{"compound": "tetragonal Hf3TiCN3", "space_group": "P4mm", "system": "biaxially strained by -1% in the (110) plane", "method": "r²SCAN", "unit cell dimension a [Å]": 3.171, "unit-cell parameter c [Å]": 8.876, "density [g/cm^3]": 11.86, "average nearest-neighbor distance [Å]": 2.164, "d_min(C–first shell) [Å]": 2.132, "maximum distance from C to its first-shell neighbors [Å]": 2.258}
{"compound": "monoclinic NbPtS4", "space_group": "C2/m", "method": "PBE+D3(BJ)", "unit cell dimension a [Å]": 12.38, "unit-cell edge length b [Å]": 3.480, "unit-cell parameter c [Å]": 5.957, "density [g/cm^3]": 6.122, "average nearest-neighbor distance [Å]": 2.425, "β (conventional cell) [degrees]": 118.4}
{"compound": "orthorhombic HfZrTiN3", "space_group": "Imm2", "system": "under uniaxial strain of -1.6% in the [100] direction", "method": "r²SCAN", "unit cell dimension a [Å]": 3.110, "unit-cell edge length b [Å]": 4.474, "unit-cell parameter c [Å]": 9.533, "density [g/cm^3]": 9.005, "average nearest-neighbor distance [Å]": 2.193, "d_min(Zr–first shell) [Å]": 2.234}
{"compound": "Mg2CdHgTe4", "space_group": "Cm", "system": "+1.5% biaxial strain in the (001) plane", "method": "PBEsol", "unit cell dimension a [Å]": 15.42, "unit-cell edge length b [Å]": 4.664, "unit-cell parameter c [Å]": 7.783, "density [g/cm^3]": 5.277, "average nearest-neighbor distance [Å]": 2.803, "d_min(Te–first shell) [Å]": 2.793}
{"compound": "rhombohedral MgLa2Ni9", "space_group": "R3m", "method": "PBE", "unit cell dimension a [Å]": 4.999, "unit-cell parameter c [Å]": 24.19}
{"compound": "orthorhombic Zn3SSe2", "space_group": "Cmc2_1", "system": "biaxially strained by -3% in the (100) plane", "method": "r²SCAN", "unit cell dimension a [Å]": 12.13, "unit-cell edge length b [Å]": 6.608, "unit-cell parameter c [Å]": 6.261, "density [g/cm^3]": 5.109, "average nearest-neighbor distance [Å]": 2.348, "d_min(S–first shell) [Å]": 2.307}
{"compound": "tetragonal Nb2Cr2Ni2C", "space_group": "I-4m2", "method": "PBE", "unit cell dimension a [Å]": 7.909, "unit-cell parameter c [Å]": 11.32}
{"compound": "trigonal GaAlN2", "space_group": "P3m1", "system": "biaxially strained by -1.6% in the (0001) plane", "method": "PBE", "unit cell dimension a [Å]": 3.121, "unit-cell parameter c [Å]": 5.181, "density [g/cm^3]": 4.739, "average nearest-neighbor distance [Å]": 1.909, "d_min(Al–first shell) [Å]": 1.899, "maximum distance from Al to its first-shell neighbors [Å]": 1.902}
{"compound": "monoclinic Ga5AlP5As", "space_group": "Cm", "system": "biaxially strained by +1% in the (001) plane", "method": "LDA", "unit cell dimension a [Å]": 13.08, "unit-cell edge length b [Å]": 3.870, "unit-cell parameter c [Å]": 10.84, "density [g/cm^3]": 4.080, "average nearest-neighbor distance [Å]": 2.307, "d_min(Al–first shell) [Å]": 2.380}
{"compound": "rhombohedral CdSnF6", "space_group": "R-3", "system": "biaxially strained by +1.5% in the (0001) plane", "method": "PBE", "remark": "doubtful", "unit cell dimension a [Å]": 5.728, "experiment": "unstrained CdSnF6 (R-3): a = 5.37, c = 14.47 Å (diffraction)"}
{"compound": "tetragonal Na6CoO4", "space_group": "P4_2/nmc", "method": "PBE+U", "unit cell dimension a [Å]": 7.481, "unit-cell parameter c [Å]": 5.490}
{"compound": "orthorhombic Hg5S2Se2Te", "space_group": "Imm2", "method": "PBEsol", "unit cell dimension a [Å]": 4.342, "unit-cell edge length b [Å]": 4.342, "unit-cell parameter c [Å]": 30.35, "density [g/cm^3]": 7.849, "average nearest-neighbor distance [Å]": 2.629, "d_min(Hg–first shell) [Å]": 2.570}
{"compound": "antifluorite Li2Te", "method": "PBE", "unit cell dimension a [Å]": 6.515, "density [g/cm^3]": 3.399, "average nearest-neighbor distance [Å]": 2.821, "d_min(Li–first shell) [Å]": 2.821, "maximum distance from Li to its first-shell neighbors [Å]": 2.821, "experiment": "a = 6.5 Å (fluorite, X-ray diffraction), density 3.39 g/cm³ (fluorite, X-ray)"}
{"compound": "orthorhombic Ga4AlSb5", "space_group": "Imm2", "method": "PBE", "unit cell dimension a [Å]": 4.407, "unit-cell edge length b [Å]": 21.99, "unit-cell parameter c [Å]": 6.211, "density [g/cm^3]": 5.047, "average nearest-neighbor distance [Å]": 2.692}
{"compound": "hexagonal In2GaAlO6", "space_group": "P-6m2", "system": "biaxially strained by -2.25% in the (0001) plane", "method": "PBE", "unit cell dimension a [Å]": 3.254, "unit-cell parameter c [Å]": 12.36, "density [g/cm^3]": 6.187, "average nearest-neighbor distance [Å]": 1.975, "d_min(Ga–first shell) [Å]": 1.879, "maximum distance from Ga to its first-shell neighbors [Å]": 2.022}
{"compound": "trigonal Au2NaClBr2", "space_group": "P3m1", "system": "at p = 2 GPa", "method": "PBE", "unit cell dimension a [Å]": 4.155, "unit-cell parameter c [Å]": 9.296, "density [g/cm^3]": 7.314, "average nearest-neighbor distance [Å]": 2.800, "d_min(Au–first shell) [Å]": 2.803, "maximum distance from Au to its first-shell neighbors [Å]": 2.894}
{"compound": "trigonal In3GaSe4", "space_group": "P3m1", "method": "PBE+D3(BJ)", "unit cell dimension a [Å]": 3.963, "unit-cell parameter c [Å]": 16.59, "density [g/cm^3]": 5.372, "average nearest-neighbor distance [Å]": 2.616}
{"compound": "orthorhombic PbSnPF", "space_group": "Amm2", "system": "at p = 4 GPa", "method": "PBEsol", "unit cell dimension a [Å]": 3.739, "unit-cell edge length b [Å]": 3.697, "unit-cell parameter c [Å]": 11.89, "density [g/cm^3]": 7.592, "average nearest-neighbor distance [Å]": 2.581, "d_min(P–first shell) [Å]": 2.470}
{"compound": "GeSb2SeTe3", "space_group": "R3m", "system": "-2.25% uniaxial strain along [11-20]", "method": "rev-vdW-DF2", "unit cell dimension a [Å]": 4.220, "unit-cell parameter c [Å]": 40.80, "density [g/cm^3]": 6.252, "average nearest-neighbor distance [Å]": 2.920, "d_min(Se–first shell) [Å]": 2.849, "maximum distance from Se to its first-shell neighbors [Å]": 3.128}
{"compound": "rhombohedral Au2CuSn3", "space_group": "R-3c", "method": "PBEsol", "unit cell dimension a [Å]": 7.432, "unit-cell parameter c [Å]": 15.98, "density [g/cm^3]": 10.60, "average nearest-neighbor distance [Å]": 2.685, "d_min(Cu–first shell) [Å]": 2.600, "maximum distance from Cu to its first-shell neighbors [Å]": 2.800}
{"compound": "rhombohedral Ba2LaTaO6", "space_group": "R-3", "method": "PBEsol", "unit cell dimension a [Å]": 6.137, "unit-cell parameter c [Å]": 14.70, "density [g/cm^3]": 7.175, "average nearest-neighbor distance [Å]": 2.179, "d_min(Ba–first shell) [Å]": 2.694, "maximum distance from Ba to its first-shell neighbors [Å]": 3.132}
{"compound": "orthorhombic Pb4Zr2Sb2O13", "space_group": "Imm2", "system": "under uniaxial strain of -3.6% in the [100] direction", "method": "r²SCAN", "unit cell dimension a [Å]": 7.273, "unit-cell edge length b [Å]": 7.625, "unit-cell parameter c [Å]": 10.86, "density [g/cm^3]": 8.068, "average nearest-neighbor distance [Å]": 2.074, "d_min(O–first shell) [Å]": 1.957}
{"compound": "orthorhombic Hf3Ni2Si3", "space_group": "Cmcm", "system": "biaxially strained by -1% in the (001) plane", "method": "PBEsol", "unit cell dimension a [Å]": 3.773, "unit-cell edge length b [Å]": 9.638, "unit-cell parameter c [Å]": 12.90, "density [g/cm^3]": 10.44, "average nearest-neighbor distance [Å]": 2.423, "d_min(Ni–first shell) [Å]": 2.241, "experiment": "Hf3Ni2Si3 (Cmcm): a = 3.831, b = 9.862, c = 13.003 Å (diffraction, on the paper's own axes); unstrained Hf3Ni2Si3 (orthorhombic, Cmcm): density 9.97 g/cm³ (X-ray density, X-ray diffraction)"}
{"compound": "beta-H2CoO2", "system": "biaxially strained by +1.6% in the (0001) plane", "method": "r²SCAN+rVV10", "unit cell dimension a [Å]": 3.170, "unit-cell parameter c [Å]": 4.451, "density [g/cm^3]": 3.985, "average nearest-neighbor distance [Å]": 1.195, "d_min(O–first shell) [Å]": 0.969, "maximum distance from O to its first-shell neighbors [Å]": 0.969, "experiment": "unstrained H2CoO2 (P-3m1): a = 3.173, c = 4.64 Å (powder, X-ray diffraction); unstrained H2CoO2 (β, C6 type, P-3m1): density 3.81 g/cm³"}